{"compound": "MgSbSe2I(100) surface", "space_group": "C2/m, No. 12", "system": "13.2-Å-thick slab", "method": "DFT-LDA", "CBM depth below vacuum [eV]": 4.7}
{"compound": "Sn2Si3", "space_group": "Cm, No. 8", "system": "neutral hydrogen interstitial (H_i), 30-atom cell, Si-rich growth conditions", "method": "r2SCAN+SOC", "remark": "doubtful: it includes the strain energy of another functional's geometry", "E_form [eV]": 1.2}
{"compound": "Ti2WSi2", "system": "(101) film, about 11 Å thick (on the ordered crystal's own axes)", "method": "r2SCAN meta-GGA", "density of electronic states g(E) within roughly 0.2 eV on either side of the Fermi level [states/eV per atom]": 0.487}
{"compound": "RhPd4Ni4", "space_group": "I4/mmm, No. 139", "method": "DFT (PBEsol)", "volume [A^3/atom]": 13}
{"compound": "IrRhZn4Si2", "system": "(11-20)-oriented slab, ~8 Å thick, outermost Ir replaced by Pt", "method": "v2-sregTM", "density of electronic states g(E) within roughly 0.2 eV on either side of the Fermi level [states/eV per atom]": 0.201}
{"compound": "K4Au2PSb", "space_group": "Amm2, No. 38", "method": "r2SCAN meta-GGA", "volume [A^3/atom]": 31}
{"compound": "VIr5", "space_group": "Cmmm", "method": "HSE06 hybrid DFT", "density of electronic states g(E) within roughly 0.2 eV on either side of the Fermi level [states/eV per atom]": 0.446}
{"compound": "Mg3Cd2Zn2O7", "space_group": "Cm, No. 8", "system": "neutral zinc monovacancy (V_Zn) (site 1 of 2), 42-atom cell, chemical potentials of the pure elements", "method": "MACE-MPA-0 (machine-learned potential)", "E_form [eV]": 4.6}
{"compound": "FrScSe2", "space_group": "P63/mmc, No. 194", "method": "r2SCAN+D3(BJ)+SOC", "conduction-band effective mass [mₑ]": 0.58}
{"compound": "Pd6Ga6AlCd2", "space_group": "R-3, No. 148", "method": "DFT (PBEsol)", "volume [A^3/atom]": 17}
{"compound": "rock-salt hafnium nitride", "system": "chlorine at the nitrogen position (Cl_N), substitution level 1/27", "method": "DFT (PBEsol)", "density of electronic states g(E) within roughly 0.4 eV on either side of the Fermi level [states/eV per atom]": 0.319}
{"compound": "Sr2ZnAsBi", "space_group": "Cmc21, No. 36", "system": "tin at the bismuth position (Sn_Bi), substitution level 1/6", "method": "r2SCAN+D3(BJ)+SOC", "computed energy gap between occupied and unoccupied states [eV]": 0.000}
{"compound": "Cd5SeTe4", "space_group": "Cm, No. 8", "method": "B3LYP", "computed maximum bandgap in the neighbourhood of the Fermi energy [eV]": 1.577, "computed energy gap between occupied and unoccupied states [eV]": 1.577, "lab value": "Cd5SeTe4 (alloy, F-43m): band gap 1.43 eV (photoluminescence)"}
{"compound": "HfTi4Te10", "space_group": "P-3m1, No. 164", "system": "selenium at the tellurium position (Se_Te) (site 5 of 5), substitution level 1/30", "method": "optB88-vdW", "remark": "doubtful: it includes the strain energy of another functional's geometry", "substitution energy E_sub [eV]": -0.6}
{"compound": "PtCuAl(110) surface", "space_group": "F-43m, No. 216", "system": "6.1-Å-thick slab", "method": "HSE06 hybrid DFT", "remark": "doubtful: it includes the strain energy of another functional's geometry", "specific surface energy [J m-2]": 1.1}
{"compound": "CsKNa2Te2(10-10) surface", "space_group": "P-3m1, No. 164", "system": "9.3-Å-thick slab", "method": "mBEEF", "remark": "doubtful: it includes the strain energy of another functional's geometry", "specific surface energy [J m-2]": 0.5}